[DFT (r2SCAN)] calcium silver zinc phosphide (Ca₂AgZn₂P₃) (P6₃/mmc): calculated electronic band gap = 0.00 eV
[DFT-PBE] A15 vanadium-gallium, spin polarisation off: calculated electronic band gap = 0.00 eV [experiment: V3Ga (Pm-3n): band gap = 0 eV (a metal, no gap)]